{"compound": "AlGa2PAs2", "space_group": "I-4m2", "system": "+3% uniaxial strain along [100]", "method": "SG4", "theoretical E_gap [eV]": 1.05}
{"compound": "ZnCdSe2", "space_group": "P4/mmm", "method": "r2SCAN", "theoretical E_gap [eV]": 0.00, "experiment": "ZnCdSe2 (alloy, F-43m): band gap = 2.1 eV (experimental value quoted from Adachi's 2009 compilation)"}
{"compound": "WTiZr2S8", "space_group": "C2/m, No. 12", "method": "PBEsol+DMFT", "theoretical E_gap [eV]": 0.00}
{"compound": "BaAgPO4", "space_group": "I-4, No. 82", "method": "PBE0", "theoretical E_gap [eV]": 4.84}
{"compound": "RbMgSbI6", "space_group": "P312, No. 149", "system": "at 2 GPa", "method": "HSE06", "theoretical E_gap [eV]": 2.94}
{"compound": "NbIr2Pt", "space_group": "P4/mmm, No. 123", "method": "HSE06", "theoretical E_gap [eV]": 0.00}
{"compound": "YPtAuAg", "space_group": "I-4m2, No. 119", "system": "-0.5% uniaxial strain along [001]", "method": "LDA", "theoretical E_gap [eV]": 0.00}
{"compound": "RbCa2Cl5", "space_group": "Immm, No. 71", "method": "DD-r2SCANH+SOC", "theoretical E_gap [eV]": 8.07}
{"compound": "ordered Mg0.25Cd0.25Hg0.5Te", "space_group": "P-42m, No. 111", "method": "SCAN+rVV10", "theoretical E_gap [eV]": 0.42}
{"compound": "Mg3S2Se", "space_group": "R3m, No. 160", "method": "mTASK", "theoretical E_gap [eV]": 6.03}
{"compound": "CsGaSe2-mC16", "system": "on the lattice of CsAlSe2", "method": "evGW@r2SCAN", "theoretical E_gap [eV]": 4.76}
{"compound": "CsNa2P", "space_group": "R-3m, No. 166", "system": "on the lattice of CsNa2As", "method": "SCAN0", "theoretical E_gap [eV]": 1.58}
{"compound": "LiTlZrF6", "space_group": "P312, No. 149", "system": "-3% biaxial strain in the (0001) plane", "method": "LDA", "theoretical E_gap [eV]": 5.17}
{"compound": "LaCo2SiAs", "space_group": "I4mm", "method": "HSE06", "remark": "doubtful: the cell isn't fully relaxed", "theoretical E_gap [eV]": 0.00}
{"compound": "zircon ScVO4", "method": "evGW0@PBEsol", "theoretical E_gap [eV]": 5.22, "experiment": "optical gap = 3.49 eV (77 K, lowest band of the luminescence excitation spectrum)"}
{"compound": "Pd3Au", "space_group": "I4/mmm, No. 139", "system": "-2.25% biaxial strain in the (100) plane", "method": "r2SCAN+D3(BJ)", "theoretical E_gap [eV]": 0.00}
{"compound": "Li2YO6I", "space_group": "R-3, No. 148", "system": "at 8 GPa", "method": "HSE12+SOC", "theoretical E_gap [eV]": 5.82}
{"compound": "hexagonal LiO", "space_group": "P63/mmc", "system": "+1.6% biaxial strain in the (10-10) plane", "method": "LAK", "theoretical E_gap [eV]": 2.89, "experiment": "unstrained LiO (P63/mmc): optical gap = 3.0 eV (powder, 295 K, UV/Vis diffuse reflectance)"}
{"compound": "PbGaAlO4", "space_group": "P4/nbm, No. 125", "method": "PBEsol", "theoretical E_gap [eV]": 2.43}
{"compound": "8H-SiC", "system": "-3% uniaxial strain along [1-100]", "method": "r2SCAN0", "theoretical E_gap [eV]": 3.19, "experiment": "unstrained SiC (8H, P63mc): band gap = 2.86 eV (indirect, exciton gap)"}
{"compound": "ordered Hf0.5Zr0.5GeO4", "space_group": "Cm, No. 8", "system": "at 15 GPa", "method": "LDA", "theoretical E_gap [eV]": 4.05}
{"compound": "AlN", "space_group": "F-43m", "system": "-1% uniaxial strain along [110]", "method": "evGW0@r2SCAN", "theoretical E_gap [eV]": 5.18, "experiment": "unstrained AlN (zinc blende, F-43m): band gap = 5.34 eV (indirect)"}
{"compound": "MnCuPt8", "space_group": "P4/m, No. 83", "method": "PBEsol+SOC", "remark": "not the ground state", "theoretical E_gap [eV]": 0.00}
{"compound": "ordered CaTiSn0.5Si0.5O5", "space_group": "C2, No. 5", "method": "DSH", "theoretical E_gap [eV]": 5.80}
{"compound": "ordered ZnGa0.5Al1.5O4", "space_group": "R-3m, No. 166", "system": "+1.2% biaxial strain in the (0001) plane", "method": "B3PW91", "theoretical E_gap [eV]": 5.61}
{"compound": "Cs2LiScCl6", "space_group": "Fm-3m", "method": "HSE06", "theoretical E_gap [eV]": 5.44}
{"compound": "BaMg2P2", "space_group": "I4/mmm, No. 139", "method": "sX-LDA", "theoretical E_gap [eV]": 0.94}
{"compound": "CsRbLi4Cl6", "space_group": "C2/m", "method": "PBEsol+D3(BJ)", "theoretical E_gap [eV]": 5.37}
{"compound": "akimotoite (MgSiO3)", "space_group": "R-3, No. 148", "system": "+4.5% uniaxial strain along [0001]", "method": "N12-SX", "theoretical E_gap [eV]": 8.19, "experiment": "unstrained MgSiO3 (enstatite, Pbca): band gap = 8.8 eV (300 K, normal-incidence specular reflectance)"}
{"compound": "ordered CdS0.75Se0.25", "space_group": "P3m1, No. 156", "method": "HSE06", "theoretical E_gap [eV]": 1.73}
{"compound": "Ga2AlN3", "space_group": "I-4m2", "system": "+0.8% uniaxial strain along [110]", "method": "PBEsol", "theoretical E_gap [eV]": 2.38, "experiment": "Ga2AlN3 (alloy, P63mc): band gap = 4.09 eV (film, photoluminescence peak)"}
{"compound": "ordered GaSe0.5S0.5", "space_group": "R3m, No. 160", "system": "+2% biaxial strain in the (0001) plane", "method": "BLYP+D3(BJ)", "theoretical E_gap [eV]": 0.87}